Calculated properties

Cd5ZnO6 (Amm2) by r2SCAN => atomic volume 14.6 Å³ per atom
orthorhombic Hf$_{2}$Mg$_{3}$O$_{7}$ (#36), ε$_{biax}$ = +3% in the (001) plane by r2SCAN => lattice constant a 19.05 Å, unit-cell parameter b 5.484 Å, cell length c 5.337 Å, ρ 6.458 g/cm^3, mean NN distance 2.044 Å, shortest Hf nearest-neighbour distance 2.052 Å
hexagonal GaInS$_{2}$ (#187) by PBE+D3(BJ) => formation energy per atom -0.64 eV/atom
tetragonal Mo$_{2}$TaTi (#123) by PBE => compression modulus 196 GPa
trigonal ZnHgSe$_{2}$ (#156) by SevenNet-l3i5 (machine-learned potential) => C44 14.05 GPa, Poisson's ratio (Voigt–Reuss–Hill average) 0.349, polycrystalline P-wave velocity 3.246 km/s, transverse wave speed c$_{T}$ in a polycrystalline solid 1.561 km/s, θ$_{D}$ from the mean sound velocity 173.9 K
h-boron nitride by rVV10 => atomic volume 9.1 Å³ per atom; vs observed: volume = 9.04 Å³/atom (diffraction)
orthorhombic Ti$_{2}$MoHf$_{2}$N$_{5}$ (#44) by r2SCAN => atomic volume 10.5 Å³ per atom
hexagonal AgAu (#187) by revPBE => Fermi-level density of states 0.289 states/eV per atom, average Fermi velocity 13.15 10⁵ m/s
T1-phase sodium niobate, (001) plane strained biaxially by -4.5%, remaining dimensions unchanged by PBEsol => directional harmonic mean hole mass ⟨1/m$_{h}$*⟩⁻¹ 1.824 m_e, energy relative to the unstrained structure 52.83 meV/atom, average in-plane stress (tensile positive) -17.42 GPa
delta′-dititanium nitride (#141) by PBE => atomic volume 12.7 Å³ per atom; vs observed: volume = 12.58 Å³/atom (diffraction)
NASICON-type Sn$_{2}$RbP$_{3}$O$_{12}$ by LDA (remark: doubtful: it includes the strain energy of another functional's geometry) => formation energy per atom -2.43 eV/atom
cubic CoVSi (#216) by PBE (remark: without LO-TO splitting) => maximum zone-center phonon frequency (no LO-TO splitting) 358 cm^-1
ZnCo2Ge (Fm-3m), on the lattice of FeCo2Ge by PBE => mean NN distance 2.484 Å, mean distance d$_{avg}$ of the 8 nearest atoms from the Zn site 2.484 Å
tetragonal NiPt$_{2}$Fe (#123) by r2SCAN => DOS within ~0.2 eV of E$_{F}$ 0.591 states/eV per atom, degree of spin polarisation around E$_{F}$ -51.69 %, maximum spin magnetic moment on a single atom 3.462 μ_B
orthorhombic NiPtCoMn (#74), ε$_{biax}$ = -3% in the (001) plane by PBEsol => maximum spin magnetic moment on a single atom 2.818 μ_B, energy relative to the unstrained structure 33.49 meV/atom
Mg6CoNi2 (P2), +2% biaxial strain in the (001) plane by LDA => magnetization M 0.02 μ_B/atom
In5Al2N5Sb2 (R3m) by r2SCAN => formation energy per atom -0.16 eV/atom
rhombohedral Cd$_{3}$SSe$_{2}$ (#146), ε$_{biax}$ = +2% in the (0001) plane by PBEsol => electron effective mass m* 0.07 m_e
TiPdGe (P-62m) by r2SCAN+rVV10 => DOS within ~0.2 eV of E$_{F}$ 0.442 states/eV per atom
hexagonal RuMo (#187), ε$_{biax}$ = -1.2% in the (0001) plane by PBEsol => atomic volume 14.1 Å³ per atom
lead selenide (PbSe), sheet, +1.2% in-plane biaxial strain by PBE => valence band maximum below the vacuum level 4.62 eV
trigonal Mg$_{2}$PBr (#156), ε$_{biax}$ = -3.6% in the (0001) plane by HSE06@PBE => theoretical VBM–CBM gap 2.31 eV
HfSnSi2O8 (I-4m2) by MACE-MPA-0 (machine-learned potential) => compression modulus 205 GPa
orthorhombic Zn$_{3}$STe$_{2}$ (#21) by PBEsol => largest Zn–ligand distance in the first coordination shell 2.615 Å
rhombohedral CuScO$_{2}$, at 4.5 GPa by PBEsol => atomic volume 12.2 Å³ per atom; vs observed: CuScO2 (R-3m) at ambient pressure: volume = 12.75 Å³/atom (diffraction)
monoclinic Ga$_{2}$NP (#6), ε$_{biax}$ = +2% in the (100) plane by r2SCAN => energy relative to the unstrained structure 9.219 meV/atom, average in-plane stress (tensile positive) 4.736 GPa
hexagonal AlB$_{2}$N$_{2}$P (#187) by PET-OMat-S+D3(BJ) (machine-learned potential) => atomic volume 13.0 Å³ per atom
NiAs-type niobium monosulfide (#194), ε$_{biax}$ = +3% in the (0001) plane by CHGNet 0.3.0 (machine-learned potential) => softest optical mode frequency at q = 0 (negative if unstable) -108.8 cm^-1
cubic PdNi$_{7}$ (#225) by EAM (force field) => G$_{VRH}$ 75.49 GPa, Hill Young's modulus E$_{H}$ 198.2 GPa, C11 234.3 GPa, C12 147.6 GPa, C44 109.4 GPa, Poisson's ratio (Voigt–Reuss–Hill average) 0.313
tetragonal HfBa$_{2}$Te$_{4}$ (#139) by RPBE (remark: doubtful) => DOS within ~0.2 eV of E$_{F}$ 0.079 states/eV per atom
orthorhombic SnSiO$_{4}$ (#65), under +6.75% shear between [001] and [010] by PBEsol => electron effective mass m* 0.27 m_e
CoTi (Pm-3m), on the lattice of CoFe by PET-OMat-S (machine-learned potential) (remark: without LO-TO splitting) => maximum zone-center phonon frequency (no LO-TO splitting) 291 cm^-1